Simulation summary

Compound; Space group; Method; Result; measured
RbClO3 (rubidium chlorate); #217; GGA-PBE; average volume per atom 20.5 Å³ per atom; RbClO3 (R3m): volume = 17.51 Å³/atom (diffraction)
LaMgAuP2; #156; r²SCAN; average volume per atom 21.8 Å³ per atom; -
Co3Se4 (tricobalt tetraselenide); #12; r²SCAN; "density 6.93 g/cm3; energy relative to competing phases 36 meV atom⁻¹; cohesive energy (E_coh) 3.77 eV per atom; total DOS at the Fermi energy 0.10 per eV per atom"; Co3Se4 (bornhardtite, Fd-3m): density = 6.17 g/cm³
Zr2MnH6; #139; r²SCAN; "maximum atomic magnetic moment μ_max 3.35 μB; saturation magnetisation μ_0M_s 0.00 T; absolute spin polarisation at the Fermi level 0.0 %; energetic preference for ferromagnetism over the lowest-lying alternative ordering -36.7 meV per magnetic atom"; -